Computed values

| formula | symmetry | theory | volume [Å³/atom] | experiment |
|---|---|---|---|---|
| PbSi5C6 | P31m | SevenNet-l3i5+D3(BJ) (machine-learned potential) | 11.2 | - |
| lithium fluoride | - | SevenNet-l3i5 (machine-learned potential) | 8.5 | volume = 8.17 Å³/atom (diffraction) |
| Fe3InC | Pm-3m | SevenNet-l3i5 (machine-learned potential) | 11.5 | - |
| Ca2F3Cl | R3m | DFT (PBE) | 17.4 | - |
| ordered In0.8Ga0.2Sb0.6As0.4 | Cm | r2SCAN meta-GGA | 31.2 | - |
| V2SnMoO8 | Immm | PET-OMat-S (machine-learned potential) | 11.3 | - |
| IrPt2Al4 | Cm | DFT (PBE) | 17.6 | - |
| Mg2Co | P6222 | MACE-MPA-0 (machine-learned potential) | 17.2 | - |